Computed values

Compound & Space group & Method & Result & observed \\
\hline
hexagonal YbAgGe & #189 & revPBE+D3 & site-resolved spin magnetic moment of Yb 0.00 μB & ordered moment = 1.62 μB (for Yb, neutron diffraction) \\
B1 CdO & - & vdW-DF-cx & computed band-gap energy 0.00 eV & optical gap = 2.3 eV (undoped) \\
Cu3Au-type PtCu3 & - & r²SCAN+rVV10 & volume per atom 12.3 A^3/atom & - \\
Ti2CS & P63/mmc & vdW-DF-cx & B0 193 GPa & bulk modulus = 145 GPa (sound velocities) \\